With PET-OMAD-S (machine-learned potential), we obtain for ordered Hf0.75Ti0.25S2 (space group I-42m) a lowest optical phonon at the zone centre (negative if imaginary) of -54.24 cm⁻¹.
Calculations on ordered WSe1.5Te0.5 (space group Imm2) ((010) plane strained biaxially by -1.5%, remaining dimensions unchanged) with PBE+D3(BJ) (remark: doubtful) yield a hole mass (harmonic mean over directions) of 0.730 m_e.
With PBE, we obtain for intermetallic Fe6Co (space group C2/m) a net magnetic moment of 2.31 μB/atom.
Calculations on ordered Ba0.25Sr0.75SiN2 (space group Cm) with CHGNet 0.3.0 (machine-learned potential) yield a volume of 14.3 Å³/atom.
With PBE, we obtain for K2LaAlTe4 (potassium lanthanum aluminum telluride) (space group C2/m) a volume of 35.9 Å³/atom.
With PET-MAD-S 1.6 (machine-learned potential), we obtain for In4AlGa3N7As (space group Pm) a volume of 14.4 Å³/atom.
With PBEsol, we obtain for ordered Ga0.5Al0.5Bi (space group P3m1) (-3% [0001] uniaxial strain) a mean transverse strain of 0.675 %.
With r2SCAN, we obtain for intermetallic ThFe2 (space group Fd-3m) (alternating spin-up and spin-down (001) planes) (remark: doubtful: it includes the strain energy of another functional's geometry) an energy relative to the ferromagnetic start of 272.0 meV per Fe atom.
With PET-OMAD-S (machine-learned potential), we obtain for ZrNb2MoN4 (zirconium niobium molybdenum nitride) (space group P-3m1) (ε_biax = +1% in the (11-20) plane) an energy relative to the unstrained cell of 4.162 meV/atom and a mean in-plane stress, positive in tension of 5.972 GPa.
Calculations on AgZnF3 (silver zinc fluoride) (space group Pnma) (in the unit cell of NaZnF3) with r2SCAN yield a mean distance to the nearest neighbour of 2.059 Å and a mean distance from the Ag site to its 8 nearest neighbours of 2.521 Å.
With PBEsol, we obtain for ordered In0.75Ga0.25P0.5As0.5 (space group Cm) a shortest distance from P to its first shell of neighbours of 2.377 Å and a longest distance from P to its first shell of neighbours of 2.562 Å.
Calculations on Co2PAs (space group Pmc21) with PET-MAD-S 1.6 (machine-learned potential) yield a volume of 12.2 Å³/atom.
With r2SCAN+rVV10, we obtain for ordered GeSb2Se0.5Te3.5 (space group Cm) (-0.8% [010] uniaxial strain) a volume of 30.4 Å³/atom.
With TPSS, we obtain for TaNbC2 (space group P4/mmm) (+1.5% uniaxial strain along [110], other dimensions held) a calculated band gap of 0.00 eV.
Calculations on TiFeH2 (space group Cmmm) (started as P2/m) with PBE (remark: not the ground state) yield a volume of 7.5 Å³/atom. Measurements on TiFeH2 (P2/m) find a volume of 7.78 Å³/atom (diffraction).
With PBE, we obtain for MgZn4SnO6 (space group P3m1) a formation energy of -1.51 eV/atom.